Computed values

Measurements on Pt (Fm-3m) at ambient pressure find a plasma energy of 5.15 eV (Drude fit by eye to infrared optical constants). We ran DFT (PBEsol) on Pt (Fm-3m) (at 3 GPa) and found that its density of states within about 0.2 eV of the Fermi level is 1.770 states/eV per atom, its mean Fermi velocity is 4.401 10⁵ m/s, its Drude plasma energy (mean over directions) is 8.985 eV and its resistivity times mean free path, ρλ (mean over directions) is 3.425 10⁻¹⁶ Ω m².
We ran PET-OMat-S (machine-learned potential) on CaF2-type nickel disilicide (-1.5% uniaxial strain along [001]) and found that its energy relative to the unstrained cell is 0.772 meV/atom and its uniaxial stress, positive in tension is -1.251 GPa.
We ran optB86b-vdW on NaNCO (R3m) and found that its computed band gap is 4.45 eV.
When ordered CdS0.5Te0.5 (P-4m2) (-0.75% biaxial strain in the (001) plane) is calculated with PBE+D3(BJ), the volume is 29.5 Å³/atom.
We ran DFT (PBEsol) on N1 Ti2 Y1 (P6_3/mmc) (remark: without LO-TO splitting) and found that its top optical phonon is 568 cm-1.
Measurements on unstrained KF (Fm-3m) find a volume of 19.11 Å³/atom (diffraction). We ran DFT (PBEsol) on KF (Fm-3m) (-1% biaxial strain in the (001) plane) and found that its volume is 18.4 Å³/atom.
We ran DFT (PBE) on fluorite-type LaH2 (Fm-3m) (at 5 GPa) and found that its density of states within about 0.2 eV of the Fermi level is 0.301 states/eV per atom and its mean Fermi velocity is 5.305 10⁵ m/s.
When tetragonal platinous sulfide is calculated with DFT (PBEsol) (remark: without LO-TO splitting), the top optical phonon is 478 cm-1.
As measured, TiAl (γ, P4/mmm) at ambient pressure has a bulk modulus of 110 GPa (298 K). When gamma-titanium monoaluminide (at 2 GPa) is calculated with PET-OMAD-S (machine-learned potential), the bulk modulus is 116 GPa.
Experimentally, HfO2 (P21/c) has a Debye temperature of 484 K (polycrystal, from elastic constants, from sonic-resonance elastic moduli). When monoclinic HfO2 (P21/c) is calculated with DFT (PBEsol), the elastic Debye temperature is 471.1 K.
We ran PET-OMAD-S (machine-learned potential) on Co2 Si2 Zr1 (I4/mmm) and found that its elastic constant C44 is 113.8 GPa, its Poisson's ratio (Hill average) is 0.255, its longitudinal speed of sound in a polycrystal is 6.955 km/s, its transverse speed of sound in a polycrystal is 3.990 km/s and its elastic Debye temperature is 559.1 K.
When 3R-calcium disilicide (R-3m) is calculated with DFT (PBE), the density of states within about 0.2 eV of the Fermi level is 0.228 states/eV per atom and the mean Fermi velocity is 4.037 10⁵ m/s.
We ran r2SCAN meta-GGA on C2 Ca1 Cd1 O6 (R-3) and found that its computed smallest direct gap is 5.080 eV.
Measurements on unstrained NaF (Fm-3m) find a band gap of 11.5 eV. We ran mBJ on rock-salt sodium fluoride (-0.5% biaxial strain in the (001) plane) and found that its computed smallest direct gap is 11.10 eV.
When C1 N3 Ti4 (P4/mmm) is calculated with r2SCAN meta-GGA (remark: without LO-TO splitting), the top optical phonon is 633 cm-1.
When N4 Nb1 Ta1 Zr2 (P-6m2) is calculated with DFT (PBEsol), the density of states within about 0.2 eV of the Fermi level is 0.383 states/eV per atom, the shear modulus (Hill average) is 171.9 GPa, the Young's modulus (Hill average) is 434.0 GPa, the elastic constant C11 is 550.6 GPa, the elastic constant C12 is 189.4 GPa and the elastic constant C13 is 164.9 GPa.
We ran PET-OMAD-S (machine-learned potential) on Ruddlesden-Popper dibarium stannate (I4/mmm) and found that its shear modulus (Hill average) is 51.99 GPa, its Young's modulus (Hill average) is 133.7 GPa, its elastic constant C11 is 187.4 GPa, its elastic constant C12 is 49.90 GPa, its elastic constant C13 is 67.33 GPa and its elastic constant C33 is 193.5 GPa.
We ran HSE06 hybrid DFT on O3-NaScO2 and found that its computed band gap is 5.85 eV.
Experimentally, unstrained YB2 (P6/mmm) has a resistivity of 39 μΩ cm (300 K). We ran r2SCAN meta-GGA on AlB2-type yttrium diboride (+2% uniaxial strain along [11-20], other dimensions held) and found that its phonon-limited resistivity at 300 K is 15.9 μΩ cm.
When omega-phase titanium (at 8 GPa) is calculated with MEAM (force field), the lowest optical phonon at the zone centre (negative if imaginary) is 61.73 cm⁻¹.
Experiment gives unstrained GaAs (zincblende, F-43m) a hole mass of 0.45 m_e. We ran WC on zinc-blende gallium monoarsenide (F-43m) (-4.5% biaxial strain in the (111) plane, other dimensions held) and found that its hole mass (harmonic mean over directions) is 0.117 m_e.
Measurements on unstrained SiC (β, sphalerite, F-43m) find a band gap of 2.3 eV (298 K). We ran PBE+D3(BJ) on 3C-carborundum (+1% biaxial strain in the (001) plane) and found that its computed band gap is 1.43 eV.
When ZnTe (F-43m) at ambient pressure is measured, the bulk modulus is 52 GPa. We ran DFT (PBEsol) on zinc-blende ZnTe (at 1 GPa) and found that its bulk modulus is 57 GPa.
We ran MACE-MPA-0 (machine-learned potential) on Ag1 Co2 W1 (P4/mmm) and found that its elastic constant C44 is 116.7 GPa, its Poisson's ratio (Hill average) is 0.341, its longitudinal speed of sound in a polycrystal is 4.922 km/s, its transverse speed of sound in a polycrystal is 2.417 km/s and its elastic Debye temperature is 340.4 K.
In experiments on ZnO (P63mc), the shear modulus is 46 GPa (polycrystal, 298 K) and the Young's modulus is 125 GPa (ceramic, approximate, extrapolated to zero porosity, ultrasonic velocity). We ran DFT (PBEsol) on B1 zinc monoxide and found that its shear modulus (Hill average) is 69.26 GPa, its Young's modulus (Hill average) is 185.0 GPa, its elastic constant C11 is 257.5 GPa, its elastic constant C12 is 151.9 GPa and its elastic constant C44 is 83.08 GPa.
We ran DFT-LDA on defect chalcopyrite HgGa2Te4 (I-4) and found that its volume is 30.1 Å³/atom.
We ran DFT (PBEsol) on C15 NaAu2 (remark: without LO-TO splitting) and found that its top optical phonon is 208 cm-1.
When Pb2 S3 Sn1 (P-3m1) is calculated with DFT-LDA, the energy of formation is -0.59 eV/atom.
When delta-Al3Ni2 is calculated with DFT-LDA, the volume is 13.0 Å³/atom.
When Al1 As2 Ga2 N1 (I-4m2) is calculated with PET-OMAD-S+D3(BJ) (machine-learned potential), the energy of formation is -0.20 eV/atom.
When ordered In0.5Ga0.5P (P4/mmm) is calculated with DFT (PBEsol), the energy of formation is 0.01 eV/atom.
We ran r2SCAN meta-GGA on beta-copper(I) antimonide and found that its density of states within about 0.2 eV of the Fermi level is 0.282 states/eV per atom and its mean Fermi velocity is 6.509 10⁵ m/s.